Calculated properties

[strained cells' levels (r2SCAN, without spin-orbit coupling)] TeSe3O in P1: deformation potential constant for holes = 1.6 eV
[r2SCANh] monoclinic LaTaO4 in P21/c: net spin moment = 0.00 μ_B/atom
[r2SCAN+U] LaCu3Cr4O12 in Im-3: net spin moment = 0.00 μ_B/atom
[DFT-r2SCAN] LaRhGa6 in P4/mmm: compression modulus = 94 GPa
[DFT-r2SCAN] ScTi2N2 in Immm, (103) surface: workfunction = 3.05 eV
[DFT-r2SCAN] In5As3S3 in Pmm2, (121) slab: surface formation energy = 0.53 J m⁻²
[DFT-r2SCAN] Cd4OS3 in Pmn21, (210) surface: surface formation energy = 0.48 J m⁻²
[r2SCAN+rVV10] HfGeS in P4/nmm: net spin moment = 0.00 μ_B/atom
[r2SCAN+rVV10] magnesium sulfide (MgS) in F-43m: r2SCAN-BTE phonon thermal conductivity at room temperature, maximised over all directions = 41.91 W/(m·K)
[r2SCAN+rVV10] In3AlN4 in Cm: D_calc = 6.31 g/cm3, energy relative to the most stable decomposition products = 66 meV atom⁻¹, atomisation energy per atom = 4.32 eV/atom
[r2SCAN+U] Na3Co2AlO6 in C2/m: D_calc = 4.60 g/cm3, energy relative to the most stable decomposition products = 6 meV atom⁻¹
[DFT-r2SCAN] half-Heusler TaFeSb in F-43m: net spin moment = 0.00 μ_B/atom
[DFT-r2SCAN] CdGa4Sb4Se in Cm, (010) slab: surface formation energy = 0.52 J m⁻²
[DFT-r2SCAN] La4Ni3O10 in I4/mmm: compression modulus = 183 GPa; vs measured: La4Ni3O10 (monoclinic trilayer Ruddlesden-Popper, P21/c): bulk modulus = 188 GPa (powder, 300 K, high-pressure synchrotron XRD)
[r2SCAN+rVV10] rock-salt strontium sulfide in Fm-3m: compression modulus = 54 GPa; vs measured: bulk modulus = 58 GPa (powder)
[r2SCAN, quasi-harmonic to first order] Cu13Al3 in P4/mmm: average linear CTE at room temperature (r2SCAN) = 14.71 10⁻⁶/K, mean αL (r²SCAN, 300–1000 K) = 15.5 10⁻⁶/K, average Grüneisen parameter at room temperature (r2SCAN) = 2.04, r2SCAN thermal pressure coefficient at room temperature = 6.62 MPa/K
[r2SCAN+U] Fe11Ti5O24 in P1: formation energy per atom = -2.24 eV/atom
[r2SCAN+DMFT at 600 K with a fixed double counting, paramagnetic, from the conductivity under 0.5 eV] ErMn2B6 in Immm: DMFT plasma frequency from the optical conductivity below 0.5 eV = 3.78 eV
[DFT-r2SCAN] Ca2BeN2 in I4/mmm: splitting between the lowest and next conduction bands at the conduction band minimum = 1.55 eV, minimum VB1–VB2 splitting over states near the VBM = 0.00 eV, effective hole mass mh* along the direction of smallest mass = 0.76 m_0, highest hole effective mass in any crystal direction = 16.87 m_0, absolute VBM offset between spin channels = 0.00 eV, splitting between the top two valence bands at the VBM = 0.00 eV
[DFT-HSE06] Cu2BeGeTe4 in I-4: computed smallest direct band-gap energy Eg,dir = 0.99 eV
[r2SCAN+rVV10] orthorhombic vanadium pentoxide in Pmmn: compression modulus = 79 GPa; vs measured: bulk modulus = 50 GPa
[DFT-r2SCAN] Sr2AmTiO6 in P4/mmm: D_calc = 6.61 g/cm3, energy relative to the most stable decomposition products = 142 meV atom⁻¹, atomisation energy per atom = 5.89 eV/atom
[DFT-r2SCAN] Bi3Mo2SbO12 in P1: highest hole effective mass in any crystal direction = 19.11 m_0, splitting between the top two valence bands at the VBM = 0.58 eV, minimum VB1–VB2 splitting over states near the VBM = 0.48 eV, absolute VBM offset between spin channels = 0.00 eV
[DFT-r2SCAN] Gd3Ni7B2 in P63/mmc: formation energy per atom = -0.44 eV/atom
[DFT-r2SCAN] rock-salt cobalt(II) oxide: compression modulus = 199 GPa; vs measured: bulk modulus = 180.93 GPa (rock salt, single crystal, 295 K, adiabatic, Hill average, ultrasonic pulse)
[r2SCAN+DMFT at 600 K with a fixed double counting] MgMnFe in Amm2: DMFT luminous transmittance of a 10 nm thick metallic film = 23 %, paramagnetic gap from the DMFT optics calculation = 0.0 eV, optical spectral weight ratio SW_DMFT/SW_band (0.5 eV cutoff) = 66 %, DMFT-calculated linear absorption coefficient for 5000 nm light = 27.1 per μm, DMFT reflectance at 5000 nm = 83 %, DMFT solar absorptance of a flat surface = 36.2 %
[DFT-PBEsol] AlMo4S8 in F-43m, (100) slab: surface formation energy = 0.52 J m⁻²
[r2SCANh, of the electrons alone, at long wavelengths] Li2CdGeS4 in Pmn21: optical birefringence = 0.110, refr. index = 2.096
[DFT-r2SCAN] Pt8In2P in P4/mmm, (001) surface: workfunction = 5.43 eV
[DFT-r2SCAN] Mg2NiIn8 in P4/mmm: formation energy per atom = -0.08 eV/atom
[DFT-r2SCAN] Ba2VN3 in Cmce: formation energy per atom = -1.30 eV/atom
[DFT-r2SCAN] half-Heusler MgAuSn: compression modulus = 80 GPa